Computed values

At the PBE+D3(BJ) level, Br3Sb7 (#12) (remark: doubtful) shows an electronic density of states at the Fermi level N(E_F) of 0.490 states/eV per atom. According to vdW-DF-cx, ordered SnS0.5Se0.75Te0.75 (#156) (lattice fixed to that of Pt4S2Se3Te3) has an electronic DOS in a window of about ±0.4 eV centered on the Fermi energy of 0.349 states/eV per atom. According to PBEsol, ordered GaAs0.25Sb0.75 (#160) (remark: doubtful: the gap is so narrow that the bands may be crossed or inverted) has a calculated min. direct gap of 0.037 eV. Measurements on GaAs0.25Sb0.75 (alloy, F-43m) find a band gap of 0.68 eV (polycrystal, 300 K, optical). At the MACE-MPA-0 (machine-learned potential) level, ordered ZnSe0.25Te0.75 (#115) shows an elastic constant C44 of 29.61 GPa, a Poisson's ratio (Voigt–Reuss–Hill average) of 0.306, a v_L (polycrystal) of 3.783 km s⁻¹, a speed of sound (shear waves, polycrystal) of 2.001 km s⁻¹ and an elastic Debye temperature θ_D of 218.5 K. According to MACE-MPA-0 (machine-learned potential), AlCo2Nb (#123) has a B_0 of 202 GPa. At the PBEsol level, Fe3NiO4 (Pmmm) (-2% biaxial strain in the (001) plane) shows a calculated E_gap of 0.00 eV. At the HSE06@PBE level, Al3LaO6 (#146) (lattice fixed to that of InAl3O6) shows a calculated E_gap of 6.71 eV. At the PW91 level, Co2Ir (I4/mmm) shows an electronic DOS in a window of about ±0.4 eV centered on the Fermi energy of 1.442 states/eV per atom and a largest single-site spin moment (m_max) of 1.483 μB. According to HSE06, a 2D slab of VSe2 (vanadium diselenide) (under an in-plane biaxial strain of +1%) (remark: not the ground state; doubtful: this k-mesh is coarse for a metal) has a work function of 4.76 eV. According to PBE, In2Ge2O7 (Fd-3m) has a cell volume per atom of 11.0 Å³ per atom. Experiment gives In2Ge2O7 (C2/m) a volume of 12.73 Å³/atom (300 K, diffraction). According to PW91, rocksalt zirconium nitride (remark: without LO-TO splitting) has a highest Γ-point phonon frequency of 480 cm-1. At the r2SCAN level, ordered Sn0.5Ge0.5Sb2Se4 (#10) shows an electronic DOS in a window of about ±0.4 eV centered on the Fermi energy of 0.383 states/eV per atom. At the PBE level, ordered Cd0.25Zn0.75S0.5Se0.5 (#156) (-3.6% biaxial strain parallel to (0001)) shows an out-of-plane strain ε_⊥ for the (0001) orientation of 2.302 %. According to rev-vdW-DF2, PtPdSe4 (P2/m) has an electronic DOS in a window of about ±0.2 eV centered on the Fermi energy of 0.362 states/eV per atom. At the PET-OMat-S (machine-learned potential) level, PtPdNi2Si4 (Pm) (+1.5% uniaxial strain along [010]) shows a cell volume per atom of 13.7 Å³ per atom. At the r2SCAN+rVV10 level, In3GaSe3S (P3m1) shows a calculated min. direct gap of 0.903 eV. According to PET-MAD-S 1.6 (machine-learned potential), α-Sr3P2O8 (R-3m) has an elastic constant C44 of 45.43 GPa, a Poisson's ratio (Voigt–Reuss–Hill average) of 0.289, a v_L (polycrystal) of 5.961 km s⁻¹, a speed of sound (shear waves, polycrystal) of 3.247 km s⁻¹ and an elastic Debye temperature θ_D of 461.4 K. According to PBEsol, CoPdPtZn (#25) has an electronic density of states at the Fermi level N(E_F) of 0.959 states/eV per atom, an avg. Fermi velocity v_F of 2.520 10⁵ m/s, a DOS spin polarization near E_F of -72.46 % and a largest single-site spin moment (m_max) of 1.946 μB. At the PBEsol level, a sheet of ZrSe2 (+2.4% uniaxial strain along a shortest lattice vector, other dimensions held) shows an ionization energy of 5.57 eV. According to PET-OMat-S (machine-learned potential), Hf2N5Ti2V (#107) has an E_f of -1.62 eV per atom. At the PBE level, AgLaO2 (#166) (remark: doubtful) shows a directionally averaged hole effective mass (harmonic mean) of 1.306 m_0. According to PBE, Bi2ClDyO4 (#123) has a cell volume per atom of 17.3 Å³ per atom. In the lab, Bi2ClDyO4 (P4/mmm) shows a volume of 16.52 Å³/atom (diffraction). According to PBEsol, C2HfSi (#186) (remark: without LO-TO splitting) has a highest Γ-point phonon frequency of 838 cm-1. According to PBEsol, C15 Co2Ti (#227) has a cell volume per atom of 11.7 Å³ per atom. Experimentally, it has a volume of 12.55 Å³/atom (diffraction). At the GW (G0W0 from PBE) level, AlBK2O6Zr (#160) shows a calculated min. direct gap of 5.261 eV. At the r2SCAN level, a 2D slab of FeBr2 (iron(II) bromide) (under an in-plane biaxial strain of +2%) shows a minimum optical phonon frequency ω_min at the Γ point (imaginary modes negative) of -32.11 cm-1. According to GFN1-xTB (tight binding), ordered Ge0.5Si5.5C (#160) (-1.2% biaxial strain parallel to (0001)) has an electronic DOS in a window of about ±0.4 eV centered on the Fermi energy of 0.137 states/eV per atom. According to PBEsol, GeSi2O6 (C222) (+3% uniaxial strain along [010]) has a maximum distance from Ge to its first-shell neighbors of 1.737 Å and an average Poisson strain of -0.985 %. According to SevenNet-0 (machine-learned potential), PbS (lead sulfide) (#225) (lattice fixed to that of PbSe) has a v_L (polycrystal) of 2.945 km s⁻¹, a speed of sound (shear waves, polycrystal) of 1.647 km s⁻¹ and an elastic Debye temperature θ_D of 175.4 K. Experiment gives unstrained PbS (Fm-3m) a longitudinal speed of sound of 3450 m/s, or 3.45 km/s (300 K, ultrasonic pulse-echo), a transverse speed of sound of 1900 m/s (300 K, ultrasonic pulse-echo) and a Debye temperature of 227 K (200 K, calorimetric). At the vdW-DF2 level, AlCuRu (#216) (-1.5% biaxial strain parallel to (111)) (remark: without LO-TO splitting) shows a highest Γ-point phonon frequency of 257 cm-1. At the PET-OMAD-S (machine-learned potential) level, Ba3SrZr2Nb2O12 (I4mm) (+1% uniaxial strain along [001]) shows a cell volume per atom of 14.0 Å³ per atom. According to PBE, high quartz (silica) has a calculated min. direct gap of 6.290 eV. Experiment gives SiO2 (P42/mnm) an optical gap of 8.75 eV (single crystal, 290 K, optical absorption threshold).